With PET-OMat-S+D3(BJ) (machine-learned potential), we obtain for an ultrathin sheet of hafnium nitride bromide (+3% biaxial strain in its plane) (remark: without LO-TO splitting) a top optical phonon of 602 cm-1.
With PBE+D3(BJ), we obtain for TaMoSe4 [P-6m2] (remark: without LO-TO splitting) a top optical phonon of 335 cm-1.
With DFT-PBEsol, we obtain for Ca2AsBr [P-6m2] (remark: without LO-TO splitting) a top optical phonon of 212 cm-1.
With PET-MAD-S 1.6+D3(BJ) (machine-learned potential), we obtain for Hg₇S₅Se₂ [I4̄m2] (remark: without LO-TO splitting) a top optical phonon of 255 cm-1.
Calculations on TlAgTe [Pnma] with PET-MAD-S 1.6 (machine-learned potential) (remark: without LO-TO splitting) yield a top optical phonon of 129 cm-1.
With PET-MAD-S 1.6 (machine-learned potential), we obtain for TaVS5 [I4mm] (remark: without LO-TO splitting) a top optical phonon of 464 cm-1.
With DFT-PBEsol, we obtain for nickel selenide [P4₂/mmc] (-1.5% uniaxial strain along [001]) (remark: without LO-TO splitting) a top optical phonon of 319 cm-1.
With GFN1-xTB (tight binding), we obtain for ordered AlP₀.₅As₀.₅ [R3m] (+2.4% biaxial strain in the (0001) plane, other dimensions held) (remark: without LO-TO splitting) a top optical phonon of 372 cm-1.
With MACE-MPA-0 (machine-learned potential), we obtain for Sn₂BiLiO₆ [P4/mmm] (remark: without LO-TO splitting) a top optical phonon of 749 cm-1.
With PBEsol+D3(BJ), we obtain for magnesium germanium nitride [P3m1] (remark: without LO-TO splitting) a top optical phonon of 819 cm-1.
When RbCl (Fm-3m) is measured, the highest zone-centre phonon is 118 cm⁻¹ (film, far-infrared transmission). With DFT-PBE, we obtain for rock salt rubidium chloride (at 0.5 GPa) (remark: without LO-TO splitting) a top optical phonon of 111 cm-1.
With PET-OMat-S (machine-learned potential), we obtain for K2CdZnAs2 [P-6m2] (remark: without LO-TO splitting) a top optical phonon of 216 cm-1.
Calculations on Zr₂CN [P4/mmm] (on the lattice of Nb2CN) with DFT-PBEsol (remark: without LO-TO splitting) yield a top optical phonon of 637 cm-1.
With EAM (force field), we obtain for MoSi2-type Ni₂Ta (remark: doubtful: it relaxed to a cell whose proportions differ from the given one's by over 8%; without LO-TO splitting) a top optical phonon of 245 cm-1.
With EAM (force field), we obtain for Al₄CoPt [I422] (remark: doubtful: it relaxed to a cell whose proportions differ from the given one's by over 8%; without LO-TO splitting) a top optical phonon of 286 cm-1.
Experimentally, NaBr (Fm-3m) has a highest zone-centre phonon of 135 cm⁻¹ (film, far-infrared transmission). Calculations on rock salt sodium bromide with DFT-PBEsol (remark: without LO-TO splitting) yield a top optical phonon of 137 cm-1.